Compound; Symmetry; Case; Theory; Remark; Result; expt.
GaZn2CaSi; I-4m2, #119; Ga-site Pb, 1 of 5 replaced; N12; doubtful: it includes the strain energy of another functional's geometry; substitution energy 1.34 eV; -
Sn3Bi2As6; Cm, #8; -; SOGGA; -; electronic DOS in a window of about ±0.4 eV centered on the Fermi energy 0.300 states/eV per atom; -
BiY4La4Sb3; I4mm, #107; -; r2SCAN; -; "transverse elastic wave velocity in the polycrystal 2.311 km s⁻¹; elastic Debye temperature θ_D 241.3 K"; -
SnPt2Y2(100); P4/mbm, #127; 3.8 Å thin film; r²SCAN+SOC; -; surface energy σ 1.44 J/m²; -
Pt2Ti(010); Immm, #71; 11.3 Å thin film; r2SCAN; -; "mean nearest-neighbour distance 2.652 angstrom; separation of the film's two opposite outermost atomic planes 9.300 angstrom; smallest interatomic separation 2.585 angstrom"; -
KAuI4; P21/c; neutral H interstitial, 24-atom cell, from the pure elements; r²SCAN+rVV10; doubtful: it includes the strain energy of another functional's geometry; defect formation energy 0.70 eV; -
VPd5Au2; I4/mmm; (100) surface, 7.9 Å film; r2SCAN; -; "electronic DOS in a window of about ±0.2 eV centered on the Fermi energy 0.693 states/eV per atom; degree of spin polarisation around E_F 44.83 %; highest spin magnetic moment among all atomic sites 1.357 Bohr magnetons"; -
Ga2CrS4; P-3m1, #164; isolated sheet, 1 monolayer; rVV10; -; cleaving energy 0.40 J/m²; -
YLaSbO2(100); I4mm, #107; 7.8 Å thin film; PBEsol; doubtful; WF 3.17 eV; -
GaScY6N8; P2/m, #10; neutral N monovacancy (site 1 of 4), 32-atom simulation cell; HSE06; -; "calculated widest band gap in the vicinity of the Fermi level 1.104 eV; calculated HOMO-LUMO gap 0.000 eV"; -
ZnAuLa2Si2; P-6m2, #187; La-site K, 1 of 8 replaced; r2SCAN; -; "a-axis lattice constant 4.292 angstrom; lattice parameter c 8.774 angstrom; doped-site bond distance d_avg, averaged over the 12 nearest neighbours 3.372 angstrom; change in average atomic volume 0.662 %"; -
AlAu2Zr3; Fd-3m, #227; Au-site Zn, 1 of 8 replaced; PET-OMat-S (machine-learned potential); -; substitution energy 0.38 eV; -
Ga2AuPd2(100); P4/mbm, #127; 10.7 Å thin film; r2SCAN; -; surface energy σ 1.30 J/m²; -
PdFe4Nb; F-43m, #216; neutral antisite Nb on the Pd sublattice, 24-atom simulation cell; LDA; -; "electronic DOS in a window of about ±0.4 eV centered on the Fermi energy 1.140 states/eV per atom; degree of spin polarisation around E_F -9.86 %; net spin magnetization integrated over the cell 23.14 Bohr magnetons; highest spin magnetic moment among all atomic sites 1.564 Bohr magnetons"; -
silver indium diselenide(11-20); P3m1, #156; 8.6 Å thin film; r2SCAN; -; calculated E_g (direct) 1.057 eV; bulk AgInSe2 (I-42d): band gap = 1.2 eV (powder, optical band gap)
Zn2Au2YSr; C2/m, #12; -; SOGGA11; -; electronic DOS in a window of about ±0.4 eV centered on the Fermi energy 0.652 states/eV per atom; -
Y8As3Te4S; R-3m, #166; -; r2SCAN; -; electronic DOS in a window of about ±0.4 eV centered on the Fermi energy 0.366 states/eV per atom; -
In3Pd2Sr2(001); C2/m, #12; 7.0 Å thin film; r²SCAN+D3(BJ)-ATM; -; WF 4.06 eV; -
MnRaSbF(100); P4/nmm, #129; 9.0 Å thin film; r2SCAN; not the ground state; WF 2.49 eV; -
BaCe2ZnS5; I4/mcm; Se substituting for S (4-fold site), 1 in 20; HSEsol; -; "net spin magnetization integrated over the cell 8 Bohr magnetons; highest spin magnetic moment among all atomic sites 0.970 Bohr magnetons"; -
Al4Pd4Ca3; I-42m, #121; Pd-site Pt, 1 of 12 replaced; r2SCAN; -; electronic DOS in a window of about ±0.4 eV centered on the Fermi energy 0.456 states/eV per atom; -
palladium(II) sulfide(11-20); P63/mmc, #194; 9.0 Å thin film; BLYP; -; electronic DOS in a window of about ±0.2 eV centered on the Fermi energy 0.564 states/eV per atom; -
PdWNb6; I4/mmm, #139; -; HSE06; -; electronic DOS in a window of about ±0.4 eV centered on the Fermi energy 0.636 states/eV per atom; -
Pt3Ag2; R-3m; (10-11) surface, 9.6 Å film; HSE06; -; electronic DOS in a window of about ±0.2 eV centered on the Fermi energy 0.622 states/eV per atom; -